Computed values

Within DFT-r2SCAN, orthorhombic Sr₃Al₂Ge₂ (Immm) is found to have a volume per atom of 28.3 Å^3/atom.

tetragonal BaCdPt (P4/nmm) (-1.2% biaxial strain parallel to (001)) was studied in PET-OMAD-S (machine-learned potential), where its volume per atom equals 26.0 Å^3/atom.

Within PET-OMAD-S (machine-learned potential), monoclinic La₄As₂SbBi (P2/m) (under uniaxial strain of +2.4% in the [100] direction) is found to have a volume per atom of 32.1 Å^3/atom.

cubic WIr₃ (Pm3̄m) was studied in DFT-r2SCAN, where its volume per atom equals 14.5 Å^3/atom. When WIr3 (P63/mmc) is measured, the volume is 14.35 Å³/atom (diffraction).

Within DFT-PBEsol, orthorhombic Au₆CdBi (Pmm2) is found to have a volume per atom of 18.7 Å^3/atom.

Within PBE0, RbMg2Zn2As3 (P-4m2) is found to have a volume per atom of 24.1 Å^3/atom.

Within GFN1-xTB (tight binding), tetragonal In₅NAs₄ (I4/mmm) is found to have a volume per atom of 18.1 Å^3/atom.

tetragonal Ti₂MoSn (P4₂/mmc) was studied in DFT-PBEsol, where its volume per atom equals 16.8 Å^3/atom.

Within PET-OMat-S (machine-learned potential), trigonal Pd₉HfPb₂ (P3̄m1) is found to have a volume per atom of 17.0 Å^3/atom.

Cu2ZnSiS4 (Pmn21) was studied in DFT-PBEsol, where its volume per atom equals 17.7 Å^3/atom. When Cu2ZnSiS4 (Pmn21) is measured, the volume is 18.26 Å³/atom (296 K, diffraction).

orthorhombic Sc₄SiSe₂S (Fmmm) was studied in PET-MAD-S 1.6 (machine-learned potential), where its volume per atom equals 19.9 Å^3/atom.

Ru (Fm-3m) (+1% biaxial strain in the (111) plane) was studied in EAM (force field), where its volume per atom equals 14.5 Å^3/atom. Experiment gives unstrained Ru (P63/mmc) a volume of 13.57 Å³/atom (diffraction).

Within PET-OMat-S (machine-learned potential), orthorhombic Nb₆AgPd₃ (Amm2) is found to have a volume per atom of 17.3 Å^3/atom.

monoclinic Mg₂Pb₅S₅Se₂ (Cm) was studied in SevenNet-l3i5 (machine-learned potential), where its volume per atom equals 25.4 Å^3/atom.

CuHg2GaSe3S (Cm) (Cm order with 67% unlike pairs) was studied in DFT-r2SCAN, where its volume per atom equals 24.6 Å^3/atom.

trigonal In₅Ga₃Te₄Se₄ (P3m1) (at 4 gigapascals) was studied in r2SCAN+D3(BJ), where its volume per atom equals 27.5 Å^3/atom.

Within DFT-PBEsol, orthorhombic Rb₂PdS₂ (Cmc2₁) is found to have a volume per atom of 26.5 Å^3/atom.

Fr2CuCl5 (P4/mmm) was studied in DFT-r2SCAN, where its volume per atom equals 34.4 Å^3/atom.

Within MACE-MPA-0 (machine-learned potential), In3Se2S2 (C2/m) is found to have a volume per atom of 26.1 Å^3/atom.

Within PET-OMAD-S (machine-learned potential), tetragonal Sr₃Sc₂O₆ (I4/mmm) is found to have a volume per atom of 14.7 Å^3/atom.

Within DFT-PBEsol, ZrSi (Cmmm) is found to have a volume per atom of 17.5 Å^3/atom. Experiment gives ZrSi (Cmcm) a volume of 17.49 Å³/atom (diffraction).

orthorhombic B₄PAsSb₂ (Pmm2) was studied in PET-MAD-S 1.6 (machine-learned potential), where its volume per atom equals 15.2 Å^3/atom.

Within DFT-PBEsol, Ir3Al (I4/mcm) (-1% biaxial strain in the (001) plane) is found to have a volume per atom of 13.8 Å^3/atom.

Within DFT-PBEsol, trigonal BaAlAsPO₈ (P3m1) is found to have a volume per atom of 14.1 Å^3/atom.